With DFT-PBEsol, we obtain for scandium indium telluride (Sc₂InTe) (R3̄m, rhombohedral) a Debye temperature ΘD from the average sound velocity of 262.0 K.
With DFT-r2SCAN, we obtain for scandium zirconium tin oxide (Sc₆ZrSnO₂) (Cm, monoclinic) a Debye temperature ΘD from the average sound velocity of 374.4 K.
With DFT-r2SCAN, we obtain for Ba1 Br1 O6 Rh1 (P312, trigonal) a Debye temperature ΘD from the average sound velocity of 390.8 K.
With vdW-DF2, we obtain for francium silver sulfide (FrAg₃S₂) (P3̄m1, trigonal) (remark: doubtful: it relaxed to a cell whose proportions differ from the given one's by over 8%) a Debye temperature ΘD from the average sound velocity of 106.4 K.
With DFT-r2SCAN, we obtain for the Hf-Nb compound HfNb₄ (C2/m, monoclinic) a Debye temperature ΘD from the average sound velocity of 218.2 K.
With DFT-r2SCAN, we obtain for titanium zirconium carbide (Ti₃ZrC₃) (Cmcm, orthorhombic) a Debye temperature ΘD from the average sound velocity of 730.9 K.
With SG4, we obtain for ordered In₀.₂₅Ga₀.₇₅P₀.₅Sb₀.₅ (Cmm2, orthorhombic) a Debye temperature ΘD from the average sound velocity of 283.5 K.
Calculations on Al1 Cr2 O6 Sb1 (R3, rhombohedral) with DFT-PBEsol yield a Debye temperature ΘD from the average sound velocity of 571.3 K.
Calculations on ordered In₀.₈Al₀.₂P₀.₂As₀.₈ (Imm2, orthorhombic) with SevenNet-0 (machine-learned potential) yield a Debye temperature ΘD from the average sound velocity of 231.1 K.
Calculations on Rb2 Sb1 Sc1 Se4 (P2/m, monoclinic) with DFT-r2SCAN yield a Debye temperature ΘD from the average sound velocity of 246.5 K.
With MACE-MPA-0 (machine-learned potential), we obtain for As1 B3 In1 P1 Sb2 (I2₁2₁2₁, orthorhombic) a Debye temperature ΘD from the average sound velocity of 315.6 K.
With DFT-r2SCAN, we obtain for C1 Si3 (P4̄m2, tetragonal) a Debye temperature ΘD from the average sound velocity of 802.2 K.
With DFT-PBEsol, we obtain for the Zr-Hg-Al compound Zr₂HgAl (P4/mmm, tetragonal) a Debye temperature ΘD from the average sound velocity of 289.3 K.
Calculations on Ba1 F1 Se2 Y1 (P4/mmm, tetragonal) with DFT-r2SCAN yield a Debye temperature ΘD from the average sound velocity of 288.2 K.
Calculations on lithium tantalum telluride (LiTaTe₂) (P6₃/mmc, hexagonal) with DFT-PBEsol yield a Debye temperature ΘD from the average sound velocity of 248.5 K.
Calculations on the Hf-Nb-Pt compound HfNb₃Pt₈ (Immm, orthorhombic) with DFT-PBEsol yield a Debye temperature ΘD from the average sound velocity of 280.1 K.
With DFT-r2SCAN, we obtain for the Zr-Pt-Ni compound ZrPt₂Ni (I4/mmm, tetragonal) a Debye temperature ΘD from the average sound velocity of 333.7 K.
Calculations on ordered Mg₀.₃₇₅Zn₀.₆₂₅S₀.₇₅Te₀.₂₅ (P3m1, trigonal) with DFT-r2SCAN yield a Debye temperature ΘD from the average sound velocity of 302.4 K.
Calculations on cesium strontium phosphide (CsSrP) (P4/nmm, tetragonal) with DFT-r2SCAN yield a Debye temperature ΘD from the average sound velocity of 156.5 K.
With DFT-r2SCAN, we obtain for Ga2 Mg1 N4 Si1 (Pmm2, orthorhombic) a Debye temperature ΘD from the average sound velocity of 704.3 K.
As measured, Cu2ZnGeS4 (I-42m) has a Debye temperature of 340 K (polycrystal, from elastic constants, from ultrasonic pulse-echo speeds of sound). Calculations on kesterite Cu₂ZnGeS₄ (I4̄, tetragonal) with DFT-r2SCAN yield a Debye temperature ΘD from the average sound velocity of 367.5 K.
Calculations on Al7 As3 P2 Sb2 (Cm, monoclinic) with PET-OMat-S (machine-learned potential) yield a Debye temperature ΘD from the average sound velocity of 373.9 K.
Calculations on the Sc-Au compound Sc₂Au (I4/mmm, tetragonal) with DFT-PBEsol yield a Debye temperature ΘD from the average sound velocity of 234.1 K.
Calculations on NiAg5 (Cmmm) with DFT-PBEsol yield a Debye temperature ΘD from the average sound velocity of 254.8 K.
With DFT-r2SCAN, we obtain for Mg4La4BiAs3O2 (Amm2) a Debye temperature ΘD from the average sound velocity of 338.1 K.
Calculations on MgCdBe2Se4 (P3m1) with DFT-PBEsol yield a Debye temperature ΘD from the average sound velocity of 242.8 K.
Calculations on silver magnesium iodide (Ag₂MgI₄) (Cmmm, orthorhombic) with DFT-r2SCAN yield a Debye temperature ΘD from the average sound velocity of 141.2 K.
With DFT-r2SCAN, we obtain for the Ag-Sn compound Ag₈Sn₃ (C2/m, monoclinic) a Debye temperature ΘD from the average sound velocity of 167.0 K.
With DFT-r2SCAN, we obtain for lithium zirconium sulfide (Li₄ZrS₄) (I4̄2m, tetragonal) a Debye temperature ΘD from the average sound velocity of 311.5 K.
With DFT-r2SCAN, we obtain for La4Au3Ag (Pmm2) a Debye temperature ΘD from the average sound velocity of 134.8 K.
With DFT-PBEsol, we obtain for Br2 Cl4 Cs2 Te1 (I4/mmm, tetragonal) a Debye temperature ΘD from the average sound velocity of 130.7 K.
With DFT-PBEsol, we obtain for calcium yttrium cobalt silicide (CaYCo₂Si) (Imm2, orthorhombic) a Debye temperature ΘD from the average sound velocity of 341.9 K.